Simulation summary

* HfNF [F-43m, No. 216]: r²SCAN+D3(BJ)-ATM (remark: doubtful) m_h* (harmonic average over directions) 1.294 m₀
* LiAuGa2 [Fm-3m, No. 225]: r2SCAN meta-GGA C44 38.56 GPa, Hill-averaged Poisson ratio 0.421
* WMoO6 [P4/nmm], +1.5% biaxial strain in the (001) plane: GGA-PBEsol ΔE vs. the undeformed cell 8.110 meV atom⁻¹, direction-averaged in-plane stress σ_ip (positive for tension) 6.486 GPa
* TiC [P63/mmc, No. 194]: PET-MAD-S 1.6 (machine-learned potential) cell volume per atom 12.2 Å³/atom; vs measured: TiC (Fm-3m): volume = 10.13 Å³/atom (diffraction)
* TiSiC2 [R3m, No. 160]: GGA-PBEsol calculated direct gap E_g,dir 1.343 eV
* ZrO2 [P42/nmc], +1.2% biaxial strain in the (001) plane: GW (G0W0 from PBE) calculated energy band gap 5.26 eV; vs measured: unstrained ZrO2 (tetragonal, P42/nmc): band gap = 5.8 eV
* alpha-quartz GeO2, +3% (0001) biaxial strain: GGA-PBEsol static dielectric constant 6.2; vs measured: unstrained GeO2 (phase not stated): static permittivity = 7.44 (in the basal plane, 298 K, infrared)
* Pd2SbHg [Fm-3m, No. 225]: DFT-LDA K_0 149 GPa
* Co3Ag3Al2 [Fmmm, No. 69]: r2SCAN meta-GGA (remark: doubtful: it includes the strain energy of another functional's geometry) formation energy per atom 0.13 eV/atom
* FeMnPtNi [Pmmm, No. 47]: PET-OMat-S (machine-learned potential) (remark: not the ground state) formation energy per atom -0.17 eV/atom
* SrPbO2 [P4/mmm, No. 123]: GGA-PBEsol D_calc 7.926 g/cm3, mean NN distance 2.567 Å, unit-cell parameter a 3.652 Å, c 5.133 Å, average distance from the Pb site to its 6 nearest neighbors 2.577 Å
* Hf2ZrS6 [C2/m, No. 12], +1.5% (001) biaxial strain: PBE+D3(BJ) cell volume per atom 22.1 Å³/atom
* GePb3C3Sn [Pmm2, No. 25], [100] axis strained uniaxially by -2.25%: r2SCAN meta-GGA (remark: doubtful) ΔE vs. the undeformed cell 3.977 meV atom⁻¹
* ordered In0.2Ga0.8P0.6As0.4 [R3m, No. 160], -1% (10-10) biaxial strain: GGA-PBEsol m_h* (harmonic average over directions) 0.156 m₀, ΔE vs. the undeformed cell 2.311 meV atom⁻¹, direction-averaged in-plane stress σ_ip (positive for tension) -1.579 GPa
* K2La2Sn3O10 [I4/mmm]: GGA-PBE cell volume per atom 15.1 Å³/atom
* Ti3AuC [Pm-3m, No. 221]: MACE-MPA-0 (machine-learned potential) formation energy per atom -0.61 eV/atom